Within DFT (r2SCAN), lutetium tantalate (LuTaO4) (No. 88) is found to have an electronic permittivity of 4.37, a lowest optical vibration at Γ of 81 cm⁻¹ and a highest vibration at Γ, with the longitudinal shift of 816 cm⁻¹. Experiment gives LuTaO4 (M'-type fergusonite, P2/a, P2/c) an electronic permittivity of 4.18 (ceramic, 300 K, infrared reflectivity fit).

Within DFT (r2SCAN), ordered LaGa0.5Al0.5O3 (No. 148) is found to have an electronic permittivity of 4.48, a lowest optical vibration at Γ of 41 cm⁻¹ and a highest vibration at Γ, with the longitudinal shift of 745 cm⁻¹.

Ra2SrTeO6 (No. 225) was studied in DFT (r2SCAN), where its electronic permittivity equals 3.68, its lowest optical vibration at Γ equals 42 cm⁻¹ and its highest vibration at Γ, with the longitudinal shift equals 725 cm⁻¹.

Within DFT (r2SCAN), KHF2 (Pa-3) is found to have an electronic permittivity of 1.75.

Within DFT (r2SCAN), scandium niobate (ScNbO4) (No. 82) is found to have an electronic permittivity of 5.15, a lowest optical vibration at Γ of 67 cm⁻¹ and a highest vibration at Γ, with the longitudinal shift of 844 cm⁻¹.

Sr3Be4N4Te (No. 140) was studied in DFT (r2SCAN), where its electronic permittivity equals 5.36, its lowest optical vibration at Γ equals 71 cm⁻¹ and its highest vibration at Γ, with the longitudinal shift equals 1030 cm⁻¹.

ZnSc2O4 (Fd-3m) was studied in DFT (r2SCAN), where its electronic permittivity equals 4.15, its lowest optical vibration at Γ equals 117 cm⁻¹ and its highest vibration at Γ, with the longitudinal shift equals 673 cm⁻¹.

Li4TeI2 (No. 166) was studied in DFT (r2SCAN), where its electronic permittivity equals 3.56.

Within DFT (r2SCAN), zinc disulfide (ZnS2) (No. 205) is found to have an electronic permittivity of 7.54, a lowest optical vibration at Γ of 77 cm⁻¹ and a highest vibration at Γ, with the longitudinal shift of 502 cm⁻¹.

Sr2LuTaO6 (No. 12) was studied in DFT (r2SCAN), where its electronic permittivity equals 4.12, its lowest optical vibration at Γ equals 75 cm⁻¹ and its highest vibration at Γ, with the longitudinal shift equals 822 cm⁻¹.

Ba2Cu2O3 (C2/m) was studied in DFT (r2SCAN), where its electronic permittivity equals 4.21, its lowest optical vibration at Γ equals 54 cm⁻¹ and its highest vibration at Γ, with the longitudinal shift equals 802 cm⁻¹.

Rb3WO4F (I4/mcm) was studied in DFT (PBEsol), where its electronic permittivity equals 2.63, its lowest optical vibration at Γ equals -24 cm⁻¹ and its highest vibration at Γ, with the longitudinal shift equals 929 cm⁻¹.